GdAuAl4Ge2 (R-3m) by HSE06 hybrid DFT → formation enthalpy -0.49 eV atom⁻¹
Pb2Cd2SnSe5 (P-1), at 3 GPa by r2SCAN meta-GGA → calculated direct band gap 1.103 eV
Fe2CoGe (F-43m), +2% uniaxial strain along [001] by DFT (PBEsol) → crystal density 9.012 g/cm3, average nearest-neighbor distance 2.442 Å, shortest Co nearest-neighbour distance 2.442 Å, d_max from Co to its first coordination shell 2.442 Å, mean lateral strain ε_lat -0.812 %
cubic CoRbCs2O6 (Fm-3m, no. 225) by PET-OMat-S (machine-learned potential) → polycrystalline longitudinal sound velocity 2.887 km/s, transverse acoustic velocity vT in polycrystalline form 1.458 km/s, elastic-constant Debye temperature TD 179.4 K
tetragonal PbNiRhPrSb (P4/nmm, no. 129) by PET-OMat-S (machine-learned potential) → single-crystal elastic constant C44 37.90 GPa, Poisson's ratio (Voigt–Reuss–Hill average) 0.347, polycrystalline longitudinal sound velocity 3.774 km/s, transverse acoustic velocity vT in polycrystalline form 1.828 km/s, elastic-constant Debye temperature TD 220.1 K
trigonal HfW2S2Se2Te2 (P3m1, no. 156) by r²SCAN+D3(BJ) → electronic DOS in a window of about ±0.2 eV centered on the Fermi energy 0.362 states/eV per atom
tetragonal ordered Ba0.5Sr0.5HfO3 (P4/mmm, no. 123) by DFT (PBEsol) (remark: without LO-TO splitting) → highest-frequency Γ mode without LO–TO splitting 783 cm-1
orthorhombic ordered Ba0.5Ca0.5Mg2P2 (Cmmm, no. 65) by r2SCAN meta-GGA (remark: doubtful) → directional harmonic mean hole mass ⟨1/mh*⟩⁻¹ 0.513 m₀
orthorhombic Li3PSe4 (Pmn2_1, no. 31) by HSE06 hybrid DFT → calculated direct band gap 3.016 eV, directional harmonic mean hole mass ⟨1/mh*⟩⁻¹ 1.091 m₀
tetragonal TiMgO3 (P4mm, no. 99) by vdW-DF2 → V/N 13.5 Å³ per atom; vs lab value: TiMgO3 (R-3): volume = 10.25 Å³/atom (diffraction)
rock-salt CdO, +0.8% (001) biaxial strain by HSE06 hybrid DFT (remark: doubtful) → calculated band gap 0.81 eV; vs lab value: unstrained CdO (Fm-3m): optical gap = 2.2 eV
trigonal Ni9Pt2Co (P-3m1, no. 164), -1% (0001) biaxial strain by DFT (PBEsol) → V/N 11.1 Å³ per atom